| Formula | Symmetry | System | Functional | Remark | Result | measured |
|---|---|---|---|---|---|---|
| C15 Co₂Ta | Fd3̄m, no. 227 | - | r2SCAN meta-GGA | - | r2SCAN saturation magnetization μ_0M_s 0.95 T | - |
| TaHf₂LuO₈ | C2, no. 5 | - | r2SCAN meta-GGA | - | volume per atom 12 Å3/atom | - |
| AgCsO | P6̄m2, no. 187 | - | r2SCAN meta-GGA | - | volume per atom 27 Å3/atom | AgCsO (I4/m): volume = 27.01 Å³/atom (diffraction) |
| PuBa₂NaO₆ | P2₁/c, no. 14 | species: H2O, start: crystal | r2SCAN meta-GGA | - | energy released on H₂O uptake 0.65 eV per molecule; first-step gravimetric H₂O capacity 24.0 % | - |
| Au₂RbPS₄ | I222, no. 23 | - | HSE06 hybrid DFT | - | computed lowest direct bandgap 2.45 eV | - |
| antiperovskite IrMn₃N | Pm3̄m, no. 221 | - | r²SCAN, by a search for non-collinear orders | - | net magnetic moment (non-collinear calculation) 0.00 μB per formula unit | - |
| antimony trisulfide (Sb₂S₃) | C2, no. 5 | - | HSE06 hybrid DFT | - | computed bandgap 1.5 eV | Sb2S3 (Pnma): band gap = 1.7 eV (0 K) |
| Co₄MnY | P6₃mc, no. 186 | - | r2SCAN meta-GGA | - | net spin moment 1.7 Bohr magnetons per atom | - |
| AlInCu₂S₄ | I4̄2m, no. 121 | - | HSE06 hybrid DFT | - | computed bandgap 1.8 eV | - |
| ZrYO₂N | P6₃cm, no. 185 | - | r2SCAN meta-GGA | - | volume per atom 14 Å3/atom | - |
| ZnTbCsSe₃ | Cmcm, no. 63 | - | HSEsol | 4f levels left out | computed bandgap 2.9 eV | - |
| Mg₈RbSe₈Br | Pm, no. 6 | - | r²SCANh | - | ΔHf -1.5 eV atom⁻¹ | - |